Crystal  Space group  Case  Theory  Remark  Result  measured
Al3AsSb2  P3m1  -2.4% biaxial strain in the (0001) plane, other dimensions held  Hartree-Fock  -  calculated VBM–CBM gap 6.32 eV  -
Sr2PCl  R-3m  -  PET-OMat-S (machine-learned potential)  -  bulk modulus B_0 30 GPa  -
SnTi2Te6  P-31m  -  vdW-DF3-opt1  -  D(E) averaged from about 0.2 eV below to about 0.2 eV above E_F 0.622 states/eV per atom  -
Al3B2P3As2  R3m  -1.5% biaxial strain in the (0001) plane  r2SCAN  -  calculated VBM–CBM gap 0.57 eV  -
ScCuO2  C2/m  -  MS-B86bl  -  cell volume per atom 13.2 A^3/atom  ScCuO2 (P63/mmc): volume = 12.78 Å³/atom (11 K, diffraction)
PbHgSTe  Pmm2  on the lattice of CdHgSTe  PET-OMAD-S (machine-learned potential)  without LO-TO splitting  maximum zone-center phonon frequency (no LO-TO splitting) 294 cm⁻¹  -
Li4TiSnN4  C2/m  -  HSE06  doubtful: it includes the strain energy of another functional's geometry  mixing enthalpy with respect to P-3m1 Li2TiN2 and P-3m1 Li2SnN2 59.22 meV/atom  -
Fe5Ga  Cmmm  -  N12  -  net spin moment 1.75 μB per atom  -
ordered LaGaTe1.5Se0.5  Pm  -  PBEsol  -  ΔE_f -1.19 eV/atom  -
CaHfIrAl  F-43m  -  SCAN  -  ΔE_f -0.56 eV/atom  -
NbTi2AlB  P4/mmm  on the lattice of HfTi2AlB  r2SCAN+SOC  -  D(E) averaged from about 0.2 eV below to about 0.2 eV above E_F 0.621 states/eV per atom  -
ordered CuGe2Sb0.5As2.5  Cm  -  r2SCAN  -  density 5.507 g/cc; average nearest-neighbor distance 2.396 Å; cell length a 6.977 Å; lattice constant b 12.03 Å; lattice constant c 6.977 Å; angle between the a and c axes of the conventional cell 109.8 °  -
famatinite-type In0.75Ga0.25As  I-42m  -  TM  doubtful: the gap is so narrow that the bands may be crossed or inverted  calculated smallest valence-to-conduction band gap at the same k-point 0.084 eV  In0.75Ga0.25As (alloy, F-43m): band gap = 0.57 eV (12 K, band-to-band photoluminescence peak)
MgCdSnS3  P3m1  on the lattice of MgPbSnS3  GLLB-SC  -  calculated VBM–CBM gap 1.72 eV  -
SnPt3S6Se2  P3m1  -  LDA  -  calculated VBM–CBM gap 0.38 eV  -
CaAlSi  I41md  -  SevenNet-l3i5 (machine-learned potential)  -  cell volume per atom 22.2 A^3/atom  -